First-principles data

According to r2SCAN meta-GGA, Tl2CdGeTe4 (space group #121) has a volume of 32.9 Å³/atom. When it is measured, the volume is 31.08 Å³/atom (175 K, diffraction).

According to DFT (PBEsol), a (11-20)-oriented RuPdSi4 surface (space group #166) (4.0 Å film) has a work function of 4.77 eV.

At the DFT (PBEsol) level, a (001)-oriented HfTi2V2N5 surface (space group #71) (22.4 Å film) shows a surface energy of 2.85 J/m2.

According to DFT (PBEsol), a (100)-oriented CaCoNiP2 surface (space group #119) (5.7 Å film) has a surface energy of 1.46 J/m2.

At the vdW-DF-C09 level, substitutional tin on the gallium site (Sn(Ga)) in Ga2S2Te (space group #109) (1 in 12) (remark: doubtful: it includes the strain energy of another functional's geometry) shows a substitution energy of 1.49 eV.

At the DFT (PBEsol) level, a (110)-oriented B2 cesium chloride surface (11.5 Å film) shows a surface energy of 0.17 J/m2.

At the DFT (PBEsol) level, MnIn2O4 (space group #227) (remark: not the ground state) shows a largest spin moment on one atom of 4.299 μB.

According to DFT (PBEsol), a neutral indium antisite on the scandium site (In(Sc)) in ScInN2 (space group #141) (32-atom cell) has a mean outward shift of the defect site's first shell of neighbours of 0.041 Å and a largest shift of a host atom of 0.056 Å.

According to DFT (PBEsol), the (11-20) surface of Al2NP (space group R3m) (10.3 Å film) has a surface energy of 0.42 J/m2.

At the PBE+D3(BJ) level, the (11-20) surface of Na3LiS4 (space group P-6m2) (6.5 Å film) shows a computed smallest direct gap of 1.309 eV.

At the DFT (PBEsol) level, a slab cut parallel to the (001) plane of Ag2CuAl2 (about 9 Å thick ({110} on the underlying tetragonal axes), with Ni for the outermost Ag) shows a density of states within about 0.2 eV of the Fermi level of 0.360 states/eV per atom.

At the DFT (PBE) level, In3Al2PAs4 (space group #8) shows a volume of 26.3 Å³/atom.

According to DFT-LDA, a 2D form of 2H-tungsten disulphide (space group #194) (4 layers) has an electron affinity of 4.40 eV. Measurements on WS2 (R3m) find an electron affinity of 3.62 eV (film, 1 layer, inverse photoemission with UPS).

According to r2SCAN meta-GGA, a (010)-oriented zinc silicate surface (space group #55) (9.4 Å film) has an electron affinity of 3.16 eV.

At the DFT (PBE) level, Ta2WPtSiGe3 (space group #6) shows a formation energy of -0.01 eV/atom.

According to DFT (PBEsol), substitutional tin on the arsenic site (Sn(As)) (site 2 of 5) in In4Ga2PAs5 (space group #156) (1 in 15) has a lattice constant a of 4.183 Å, a lattice constant c of 20.77 Å, a mean distance from the doped site to its 4 nearest neighbours of 2.734 Å and a change in volume per atom of 1.246 %.

According to PBE+D3(BJ), substitutional tellurium on the selenium site (Te(Se)) (site 2 of 3) in W2SSe3 (space group #156) (1 in 12) has a lattice constant a of 3.260 Å, a lattice constant c of 12.72 Å, a mean distance from the doped site to its 3 nearest neighbours of 2.709 Å and a change in volume per atom of 1.538 %.

At the DFT (PBEsol) level, the (11-20) surface of Ga2AlP3 (space group P3m1) (3.9 Å film) shows an electron affinity of 3.84 eV.

According to SevenNet-l3i5 (machine-learned potential), yttria (space group #167) has a formation energy of -3.51 eV/atom. Experimentally, Y2O3 (cubic, Ia-3) has a formation enthalpy of -455.4 kcal/mol, or -3.95 eV/atom (298 K).

At the DFT-LDA level, a (11-20)-oriented TiMoC surface (space group #156) (4.5 Å film) (remark: doubtful: it includes the strain energy of another functional's geometry) shows a surface energy of 3.39 J/m2.

At the HSE06 hybrid DFT level, a sheet of NbOBrI (space group C2) (1 layer) shows a computed band gap of 1.88 eV.

According to MACE-MPA-0 (machine-learned potential), Ta2VC3 (space group #139) has a formation energy of -0.58 eV/atom.

According to PBE+D3, Mg3Zn2O5 (space group #12) has an electron effective mass of 0.27 m_e.

At the RPBE level, MoW3 (space group Fm-3m) (remark: doubtful: it includes the strain energy of another functional's geometry) shows an energy of mixing from Mo and W in the Im-3m structure of 3.380 meV/atom.